DFT results

According to GGA-PBE, LuBiO3 [I4/mcm, No. 140] has a calculated density of 8.894 g cm⁻³, an average nearest-neighbour interatomic distance of 2.290 angstrom, an a-axis lattice constant of 6.164 angstrom, a c-axis length of 8.489 angstrom and an average of the 6 shortest interatomic distances from the Bi site of 2.289 angstrom. At the GGA-PBE level, Cu4As2S [P4/mmm] shows a calculated density of 6.021 g cm⁻³, an average nearest-neighbour interatomic distance of 2.461 angstrom, an a-axis lattice constant of 4.945 angstrom, a c-axis length of 4.919 angstrom and an average distance from the Cu site to its first coordination shell of 2.468 angstrom. According to r2SCAN+D3(BJ), BiI [Fm-3m] has a calculated density of 7.518 g cm⁻³, an average nearest-neighbour interatomic distance of 3.335 angstrom, an a-axis lattice constant of 6.670 angstrom and a d_min(Bi–any atom) of 3.335 angstrom. At the GGA-PBE level, ZrMoN2 [P-6m2, No. 187] shows a calculated density of 8.111 g cm⁻³, an average nearest-neighbour interatomic distance of 2.197 angstrom, an a-axis lattice constant of 3.002 angstrom, a c-axis length of 5.645 angstrom and an average of the 6 shortest interatomic distances from the Zr site of 2.317 angstrom. At the LDA level, stannic oxide [P3_221, No. 154] shows a calculated density of 5.686 g cm⁻³, an average nearest-neighbour interatomic distance of 1.947 angstrom, an a-axis lattice constant of 5.013 angstrom, a c-axis length of 6.066 angstrom and an average of the 4 shortest interatomic distances from the Sn site of 1.956 angstrom. When SnO2 (tetragonal, hexagonal or orthorhombic) is measured, the density is 6.95 g/cm³. At the GGA-PBEsol level, ordered Mg0.5Zn0.5Te [P3m1, No. 156] shows a calculated density of 4.675 g cm⁻³, an average nearest-neighbour interatomic distance of 2.680 angstrom, an a-axis lattice constant of 4.400 angstrom, a c-axis length of 21.91 angstrom and an average of the 4 shortest interatomic distances from the Te site of 2.711 angstrom. At the rVV10 level, AuO2 [Fd-3m] shows a calculated density of 7.514 g cm⁻³, an average nearest-neighbour interatomic distance of 2.140 angstrom, an a-axis lattice constant of 9.320 angstrom and a d_min(Au–any atom) of 2.140 angstrom. According to r²SCAN, HfZrSiO6 [P3m1, No. 156] has a calculated density of 7.360 g cm⁻³, an average nearest-neighbour interatomic distance of 1.983 angstrom, an a-axis lattice constant of 3.562 angstrom, a c-axis length of 8.085 angstrom and an average of the 8 shortest interatomic distances from the Si site of 2.017 angstrom. According to r²SCAN, Lu3ZrP4 [Pm-3m, No. 221] has a calculated density of 7.615 g cm⁻³, an average nearest-neighbour interatomic distance of 2.722 angstrom, an a-axis lattice constant of 5.444 angstrom and an average of the 6 shortest interatomic distances from the P site of 2.722 angstrom. According to GGA-PBE, MnP-type iridium monosilicide has a calculated density of 12.69 g cm⁻³, an average nearest-neighbour interatomic distance of 2.425 angstrom, an a-axis lattice constant of 5.577 angstrom, a unit-cell edge length b of 3.274 angstrom, a c-axis length of 6.314 angstrom and an average of the 10 shortest interatomic distances from the Ir site of 2.674 angstrom. Measurements on IrSi (Pnma) find a density of 13.067 g/cm³ (MnP type, X-ray density) and a = 5.558, b = 3.211, c = 6.273 Å (diffraction, on the paper's own axes). At the GGA-PBE level, Ga7N4As3 [R3m, No. 160] shows a calculated density of 5.529 g cm⁻³, an average nearest-neighbour interatomic distance of 2.085 angstrom, an a-axis lattice constant of 3.559 angstrom, a c-axis length of 63.13 angstrom and an average of the 4 shortest interatomic distances from the N site of 2.086 angstrom. At the GGA-PBEsol level, CoPtB [Ima2, No. 46] shows a calculated density of 14.20 g cm⁻³, an average nearest-neighbour interatomic distance of 2.077 angstrom, an a-axis lattice constant of 4.460 angstrom, a unit-cell edge length b of 5.310 angstrom, a c-axis length of 5.232 angstrom and an average of the 15 shortest interatomic distances from the Pt site of 2.622 angstrom. According to GGA-PBE, ordered Sc0.6In0.2Al0.2N [C2/c, No. 15] has a calculated density of 5.119 g cm⁻³, an average nearest-neighbour interatomic distance of 2.177 angstrom, an a-axis lattice constant of 5.519 angstrom, a unit-cell edge length b of 15.73 angstrom, a c-axis length of 5.497 angstrom and a conventional-cell β of 109.5 deg. At the GGA-PBEsol level, Ag2MnGeSe4 [I-42m, No. 121] (remark: not the ground state) shows a calculated density of 6.628 g cm⁻³, an average nearest-neighbour interatomic distance of 2.560 angstrom, an a-axis lattice constant of 7.273 angstrom, a c-axis length of 6.243 angstrom and an average of the 2 shortest interatomic distances from the Se site of 2.457 angstrom. According to GGA-PBE, SiBC [P-6m2] has a calculated density of 2.876 g cm⁻³, an average nearest-neighbour interatomic distance of 1.950 angstrom, an a-axis lattice constant of 2.715 angstrom, a c-axis length of 4.604 angstrom and an average of the 18 shortest interatomic distances from the Si site of 2.762 angstrom. According to GGA-PBEsol, B1 lithium hydride (-1% biaxial strain in the (001) plane) has a calculated density of 0.852 g cm⁻³, an average nearest-neighbour interatomic distance of 1.970 angstrom, a min. Li–1NN distance of 1.970 angstrom, a maximum first-shell bond length around lithium of 1.995 angstrom and a lattice strain Δd/d_0 of the (001) planes of 0.229 %. Measurements on unstrained LiH (Fm-3m) find a density of 0.772 g/cm³.